First-principles data

ZnFeC2O6 (R-3); AM05+U; highest spin magnetic moment among all atomic sites: 3.796 Bohr magnetons
RuFeAl₂ (No. 123); PBE (remark: doubtful); highest spin magnetic moment among all atomic sites: 0.873 Bohr magnetons
KTlCr₂F₆ (No. 225), biaxially strained by +2% in the (001) plane; PBEsol; highest spin magnetic moment among all atomic sites: 3.695 Bohr magnetons; total energy per atom referenced to zero strain: 3.981 meV per atom; mean biaxial stress (tension positive): 2.508 GPa
CuNiCrF₆ (No. 150); PBE+U; highest spin magnetic moment among all atomic sites: 3.130 Bohr magnetons
Bi₂FeAlO₆ (No. 25), (001) plane strained biaxially by +2%, remaining dimensions unchanged; LDA (remark: not the ground state); highest spin magnetic moment among all atomic sites: 4.059 Bohr magnetons
MnGa₄ (No. 229); SCAN; highest spin magnetic moment among all atomic sites: 1.900 Bohr magnetons; vs expt.: ordered moment = 0.8 μB (cubic PtHg4 type, for Mn, 1.5 K, neutron powder diffraction)
RuFeCl₆, isolated sheet; AM05; highest spin magnetic moment among all atomic sites: 3.756 Bohr magnetons
CaMgMn₂Bi₄ (No. 25), at 4 GPa; PBEsol; highest spin magnetic moment among all atomic sites: 3.341 Bohr magnetons
Na₂VGe₃O₉ (No. 176); r2SCAN; highest spin magnetic moment among all atomic sites: 0.990 Bohr magnetons
MnCl₂, isolated sheet; revPBE (remark: not the ground state); highest spin magnetic moment among all atomic sites: 4.604 Bohr magnetons
pyrochlore Y₂Mn₂O₇, spin-polarized, FM; TPSS; highest spin magnetic moment among all atomic sites: 2.535 Bohr magnetons
CaNi2Ga3 (Cmcm); PBE; highest spin magnetic moment among all atomic sites: 0.000 Bohr magnetons
KTl₂Mn₂F₇ (No. 139); PBE+U; highest spin magnetic moment among all atomic sites: 4.650 Bohr magnetons
CuCrV3O10 (C2/m); r2SCAN; highest spin magnetic moment among all atomic sites: 2.310 Bohr magnetons
VTaO₄ (No. 109); r2SCAN; highest spin magnetic moment among all atomic sites: 1.844 Bohr magnetons
CaVO3 (Cmcm); vdW-DF; highest spin magnetic moment among all atomic sites: 0.979 Bohr magnetons